{"compound": "WC-type MoP", "system": "+2% biaxial (11-20) strain at constant perpendicular cell length", "method": "PBEsol+DMFT", "calculated energy gap [eV]": 0.0, "experimental value": "unstrained MoP (P-6m2): band gap 0 eV (a metal, no gap)"}
{"compound": "Na2LiVH6", "space_group": "Fm-3m", "method": "DFT-PBEsol", "calculated energy gap [eV]": 0.0}
{"compound": "Mn2AlGa", "space_group": "P4/mmm", "method": "DFT-HSE06", "calculated energy gap [eV]": 0.0}
{"compound": "beta-GaSe", "system": "uniaxial strain ∥ [11-20]: +1%", "method": "GLLB-SC", "calculated energy gap [eV]": 1.7, "experimental value": "unstrained GaSe (P63/mmc): band gap 2.0 eV"}